When Ti2InN [P63/mmc] is calculated with r²SCAN, the density of states within about 0.2 eV of the Fermi energy is 0.540 states/eV per atom.
We ran GGA-PBEsol on L12 Cu3Pd (biaxially strained by -0.8% in the (001) plane) and found that its product of resistivity and electron mean free path along the c direction is 7.913 10⁻¹⁶ Ω m², its strain energy per atom is 0.849 meV atom⁻¹ and its avg. in-plane stress (+ = tension) is -1.428 GPa.
When SnBa [Cmcm] is calculated with GGA-PBEsol, the mean atomic volume is 38.1 Å^3/atom. In the lab, SnBa (Cmcm) shows a volume of 38.53 Å³/atom (diffraction).
We ran GGA-PBEsol on B2 CuPd [Pm-3m] ((110) in-plane biaxial strain of +3%, no out-of-plane cell relaxation) and found that its electron-phonon coupling parameter is 0.138 and its conduction-electron mean free path at 300 K is 24.44 nm.
When ZnCdTe2 [R3m] is calculated with GGA-PBEsol, the elastic modulus C33 is 81.13 GPa, the elastic modulus C44 is 15.71 GPa, the Hill-averaged Poisson ratio is 0.324, the longitudinal sound velocity vl (polycrystalline) is 3.444 km/s, the vt (polycrystal) is 1.756 km/s and the θD from the mean sound velocity is 186.5 K.
When Ni2In-type magnesium stannide [P6_3/mmc] is calculated with PET-OMAD-S (machine-learned potential), the mean atomic volume is 22.4 Å^3/atom. In experiments on Mg2Sn (Fm-3m), the volume is 25.73 Å³/atom (diffraction).
We ran PBE0@PBE on SiGe [P-3m1] and found that its calculated energy band gap is 1.32 eV. As measured, Si0.5Ge0.5 (alloy, amorphous) has an optical gap of 1.43 eV (film, hydrogenated a-Si,Ge:H, about 50 at.% Ge, magnetron sputtered, Tauc plot).
We ran GGA-PBEsol on 2H-silicon carbide ((0001) in-plane biaxial strain of +3%, no out-of-plane cell relaxation) and found that its calculated minimum direct band gap is 3.501 eV. In the lab, unstrained SiC (3C, F-43m) shows a smallest direct gap of 5.8 eV (X5v-X1c critical point transition, assigned with band calculation, reflectivity).